First-principles data

| Formula | Space group | Case | Method | Remark | Result | observed |
|---|---|---|---|---|---|---|
| monoclinic Nb$_{3}$WC$_{2}$ (niobium tungsten carbide) | Cm | +1% uniaxial deformation along [001] | r²SCAN | - | volume per atom 13.7 Å³ per atom | - |
| hexagonal dinickel germanide | P6$_{3}$/mmc | at 10 GPa | GGA-PBE | - | relative volume variation -4.876 % | - |
| rhombohedral BaMgSe$_{2}$ (barium magnesium selenide) | R$\bar{3}$m | - | PBE+D4 | - | directionally averaged hole effective mass (harmonic mean) 0.345 m_0 | - |
| monoclinic La$_{2}$PtAuAl$_{6}$ intermetallic | Cm | at 2 GPa | GGA-PBEsol | doubtful | density of states within about 0.2 eV of the Fermi energy 0.365 states/eV per atom | - |
| TiO2 | I41/amd | on the lattice of HfO2 | GW (G0W0 from PBEsol) | - | calculated energy gap 3.21 eV | unstrained TiO2 (rutile, P42/mnm): band gap 3.0 eV (bulk) |
| monoclinic InGa$_{5}$N$_{6}$ (indium gallium nitride) | Cm | - | revPBE | doubtful: it includes the strain energy of another functional's geometry | E$_{f}$ -0.20 eV atom⁻¹ | - |
| trigonal ordered GaP$_{0.5}$As$_{0.5}$ | P3m1 | - | PET-OMAD-S (machine-learned potential) | - | C44 32.77 GPa; VRH Poisson's ratio 0.260; estimated Vickers hardness (empirical correlation) 6.061 GPa; polycrystalline longitudinal sound velocity 5.093 km s⁻¹; polycrystalline transverse sound velocity 2.902 km s⁻¹; θ$_{D}$ from elastic constants 346.0 K | - |
| tetragonal Cs$_{3}$BrI$_{2}$ | I4/mmm | biaxially strained by -2.25% in the (001) plane | GGA-PBEsol | - | lattice constant a 5.199 angstrom; lattice parameter c 22.57 angstrom; calculated density 3.987 g/cm3; average nearest-neighbor distance ⟨d$_{NN}$⟩ 3.658 angstrom; shortest center-to-vertex distance in the Br coordination polyhedron 3.636 angstrom; largest Br–ligand distance in the first coordination shell 3.676 angstrom | - |
| tetragonal ZrMoC$_{2}$ (zirconium molybdenum carbide) | P4/mmm | +2.25% uniaxial deformation along [001] | GGA-PBEsol | - | volume per atom 11.5 Å³ per atom | - |
| monoclinic Sn$_{2}$Pb$_{3}$Si$_{3}$ (tin lead silicide) | Pm | - | GGA-PBE | - | lattice constant a 7.630 angstrom; b lattice parameter 3.978 angstrom; lattice parameter c 8.391 angstrom; calculated density 6.151 g/cm3; average nearest-neighbor distance ⟨d$_{NN}$⟩ 2.599 angstrom; angle β between the conventional lattice vectors a and c 90.14 ° | - |
| zircon-type gadolinium orthovanadate | - | (110)-plane biaxial strain: +2%, cell clamped out of plane | GGA-PBE | - | net magnetic moment μ 1.17 μB/atom | - |
| rhombohedral BeZn$_{3}$Te$_{4}$ (beryllium zinc telluride) | R3m | - | r²SCAN | - | volume per atom 27.1 Å³ per atom | - |
| cubic hafnium dioxide | Fm$\bar{3}$m | - | GGA-PBEsol | - | volume per atom 10.5 Å³ per atom | volume 11.15 Å³/atom (diffraction) |
| tetragonal W$_{2}$MoGe$_{3}$Si$_{3}$ | I4mm | - | PET-MAD-S 1.6 (machine-learned potential) | - | Hill-averaged shear modulus G$_{H}$ 157.5 GPa; polycrystalline Young's modulus (Hill) 367.2 GPa; C11 343.0 GPa; C12 109.8 GPa; C13 80.54 GPa; C33 422.7 GPa | - |
| tetragonal ordered TlCl$_{0.5}$Br$_{0.5}$ | P4/mmm | - | GGA-PBE | doubtful | m$_{e}$* 0.23 m_0 | - |
| orthorhombic ordered In$_{0.4}$Al$_{0.6}$P | Imm2 | biaxially strained by +1% in the (100) plane | GGA-PBEsol | without LO-TO splitting | highest Γ-point phonon frequency 429 cm^-1 | - |